First-principles data

crystal & space group & method & formation enthalpy [eV per atom] & measured \\
\hline
YAu$_{4}$In$_{3}$ & R-3m, #166 & r²SCAN & -0.45 & - \\
C$_{8}$H$_{11}$N$_{7}$O$_{5}$ & P-1, #2 & r²SCAN+rVV10 & -0.14 & - \\
Hf2As & Pnma & r²SCAN & -0.87 & - \\
Tl$_{5}$GaCl$_{8}$ & F-43m, #216 & r²SCAN+rVV10 & -1.23 & - \\
Cu$_{2}$Au$_{6}$Al & Fmmm, #69 & r²SCAN & -0.15 & - \\
CsNaHfO$_{3}$ & Cmcm, #63 & r²SCAN & -2.74 & - \\
Co$_{5}$Al & C2/m, #12 & r²SCAN & -0.13 & - \\
YMgPdZn & F-43m, #216 & r²SCAN & -0.55 & - \\
TaW$_{7}$ & Im-3m, #229 & r²SCAN & -0.06 & - \\
Ba$_{3}$Sr$_{3}$AuIn$_{2}$ & P-62m, #189 & r²SCAN & -0.43 & - \\
TlNi$_{3}$O$_{6}$ & C2/m, #12 & r²SCAN+U & -0.89 & - \\
Rb$_{3}$U$_{2}$Ge$_{2}$O$_{11}$ & P2$_{1}$/c, #14 & r²SCAN+U & -2.64 & - \\
CoPt & P4/nmm, #129 & r²SCAN & -0.07 & CoPt (P4/mmm): formation enthalpy -25 kJ/mol (thermochemical compilation) \\
Na$_{3}$Sc$_{2}$TiTe$_{6}$ & C2/m, #12 & r²SCAN+rVV10 & -1.26 & - \\
C$_{26}$H$_{32}$N$_{8}$O$_{6}$S$_{2}$ & P-1, #2 & r²SCAN+rVV10 & -0.20 & - \\
BaLaRuIn$_{2}$ & P4/mmm, #123 & r²SCAN & -0.45 & - \\
MnZr$_{6}$I$_{12}$ & R-3, #148 & r²SCAN+rVV10 & -1.01 & - \\
Pd$_{2}$Au$_{13}$ & P-1, #2 & r²SCAN & -0.05 & - \\
MgB2S4O16 & C2/c & r²SCAN & -1.77 & - \\
La3Ag2Al4 & C2/m & r²SCAN & -0.44 & - \\
Ag2CuP2O7 & C2/c & r²SCAN+U & -1.70 & - \\
CsLiAgCl$_{3}$ & Cmcm, #63 & r²SCAN+rVV10 & -1.70 & - \\
ZrRh$_{6}$In$_{5}$ & Cmmm, #65 & r²SCAN & -0.64 & - \\
L12 ErPt$_{3}$ & - & r²SCAN & -1.15 & formation enthalpy -374.4 kJ/mol (powder, direct synthesis calorimetry) \\